Computed values

crystal	symmetry	case	functional	remark	result	experiment
monoclinic wolframite ScNbO4	-	+1% axial strain in the [001] direction	HSE	-	volume per atom 11.6 Å3/atom	-
SrTiPt2Ga	I-4m2	-	HSE	-	formation energy -0.87 eV per atom	-
LuFClI	R3m	on the lattice of LaFClI	rVV10	-	min. optical phonon freq. at Γ (imag. as negative) 34.31 cm^-1	-
Bi3S3O2	I4/mmm	+2.4% equibiaxial strain in (001), other strain components zero	r²SCAN+D3(BJ)	without LO-TO splitting	highest-frequency Γ mode without LO–TO splitting 515 cm^-1	-
Mg2CdZn3O6	P3m1	(10-10) in-plane biaxial strain of -1.6%	GGA-PBEsol	-	ΔE vs. the undeformed cell 4.948 meV per atom; half-trace of the in-plane stress tensor (compression negative) -5.016 GPa	-
Sr2HgO2Cl2	C2/m	-	HSE	-	computed lowest direct band-gap energy E_dir 5.373 eV	-
Lu3Pd6AgAu2	C2/m	-	r²SCAN	-	density ρ 13.41 g/cc; average nearest-neighbor distance ⟨d_NN⟩ 2.861 Å; lattice parameter a 9.856 Å; length of lattice vector b 5.899 Å; c-axis lattice parameter 7.104 Å; interaxial angle β in the conventional cell 92.93 deg	-
AuSn	P2/m	-	HSE	-	density of states within about 0.4 eV of the Fermi energy 0.350 states/eV per atom	-
TaWMo2P4	Amm2	-	HSEsol+SOC	-	computed band gap 0.00 eV	-
NaSrAlF6	P312	-	GGA-PBEsol	-	compression modulus 61 GPa	-
YNi3Cu2	P6/mmm	(0001) in-plane biaxial strain of -0.75%	HSE12s+SOC	-	volume per atom 13.8 Å3/atom	-
ordered Mg0.125Cd0.875S0.125Se0.875	P3m1	-	HSEsol+SOC	-	computed lowest direct band-gap energy E_dir 1.409 eV	-
NaLiMgTe2	P3m1	-	GGA-PBEsol	-	ε(0) 9.7	-
Cd6S3Se2Te	P31m	-	M06-2X	-	computed lowest direct band-gap energy E_dir 3.817 eV	-
ScIrGa2	Cmcm	at 1.5 GPa	r²SCAN+SOC	-	density of states within about 0.2 eV of the Fermi energy 0.530 states/eV per atom	-
AgLa2Y	P4mm	-	DFT-LDA	-	density of states within about 0.2 eV of the Fermi energy 1.347 states/eV per atom; mean Fermi speed 2.706 10⁵ m/s	-
L12 VPd3	-	-	r²SCAN	-	volume per atom 14.5 Å3/atom	VPd3 (I4/mmm): volume 14.34 Å³/atom (diffraction)
NaScSeTe	R3m	-	HSE	-	formation energy -1.58 eV per atom	-
SrY2O4	Cmcm	-	r²SCAN+rVV10	-	CBM effective mass 0.71 mₑ	-
CrWCl4F2	P-1	-	HISS	-	largest atomic spin magnetic moment 3.245 μB	-
ScAu4Sn	F-43m	-	GAM	-	volume per atom 21.2 Å3/atom	-
Heusler MgPd2In	-	at the lattice parameters of TiPd2In	rVV10	-	density of states within about 0.2 eV of the Fermi energy 0.389 states/eV per atom; mean Fermi speed 9.454 10⁵ m/s	-
Ti4GaC2S	P-6m2	-	DFT-LDA	-	formation energy -1.17 eV per atom	-
ordered Hf0.5Zr0.5RuAs	P-4m2	-	DFT-LDA	doubtful: it includes the strain energy of another functional's geometry	formation energy -0.54 eV per atom	-